Computed values

[HSE03] rhombohedral MnBiSbTe4 (#160): largest spin moment on one atom = 4.427 μB
[r²SCAN+D3(BJ)] monoclinic InGa5Se6 (#8): lattice constant a = 6.582 Å, lattice constant b = 11.40 Å, lattice constant c = 8.390 Å, density = 5.122 g/cm³, mean distance to the nearest neighbour = 2.462 Å, β of the conventional cell = 105.1 °
[rev-vdW-DF2] trigonal Ge2Sb2S5 (#164), two-dimensional crystal, 2 layers: mean distance to the nearest neighbour = 2.689 Å, height between the outermost atoms = 28.25 Å, mean spacing of the layers = 15.47 Å
[SevenNet-0 (machine-learned potential)] YSc2Al2N5 (R3m), neutral Sc vacancy (site 1 of 2), 40-atom cell, from the pure elements: defect formation energy = 7.82 eV
[DFT (PBE)] tetragonal HfScZr2Cu4Si8 (#107): density of states within about 0.4 eV of the Fermi level = 0.410 states/eV per atom, energy of mixing from HfZrCu2Si4 and ScZrCu2Si4 in the P4mm structure = 0.758 meV/atom
[PET-OMAD-S (machine-learned potential)] trigonal SnGeSi (#156), Al_Sn defect (next to 4 Ge), 1 in 8: substitution energy = -0.09 eV
[DFT (PBE)] rhombohedral La2ScAlO6 (#148), Sc_La^{0} defect, 30-atom cell (remark: doubtful): calculated widest gap near the Fermi level = 3.998 eV, calculated gap between filled and empty levels = 3.998 eV
[PBE0@PBE] wurtzite cadmium sulfide: calculated band gap = 2.69 eV; vs expt.: band gap 2.42 eV (wurtzite, at Γ)
[DFT (PBE)] Ga2AlSb3 (P3m1), Cd substituting for Al (site 1 of 2), 1 in 6: lattice constant a = 4.386 Å, lattice constant c = 21.80 Å, mean distance from the doped site to its 4 nearest neighbours = 2.802 Å, change in volume per atom = 0.704 %
[DFT (PBE)] (110) tetragonal ordered Sn0.5Si0.5O2 surface (#141), 4.6 Å film: ionization energy = 7.89 eV
[PBEsol+D3] beta-Ga2O3 (C2/m), (100) surface, 6.0 Å film: electron affinity = 4.87 eV; vs expt.: electron affinity 4 eV (single crystal, (100) face, photoemission spectroscopy)
[r2SCAN meta-GGA] (110) B1 lithium chloride surface, 14.3 Å film: distance between the film's outermost nuclei = 12.72 Å
[HSE06@PBE] monoclinic ordered W0.5Mo0.5S2 (#6), two-dimensional crystal, 2 layers: calculated band gap = 1.78 eV; vs expt.: W0.5Mo0.5S2 (alloy, P63/mmc): band gap 2.2 eV (1 layer, 300 K, scanning tunnelling spectroscopy)
[SevenNet-l3i5 (machine-learned potential)] ScGaAl2O6 (R3): shear modulus (Hill average) = 95.11 GPa, Young's modulus (Hill average) = 246.2 GPa, elastic constant C11 = 359.9 GPa, elastic constant C12 = 157.5 GPa, elastic constant C13 = 111.2 GPa, elastic constant C33 = 324.0 GPa
[r2SCAN meta-GGA] orthorhombic ordered Sn0.125Si0.375Ge0.5 (#24), V_Ge^{0} defect (next to 2 Si and 2 Sn), 32-atom cell, from the pure elements (remark: doubtful: it includes the strain energy of another functional's geometry): defect formation energy = 2.43 eV
[DFT (PBE)] orthorhombic OsPtO4 (#65): energy of formation = -0.72 eV/atom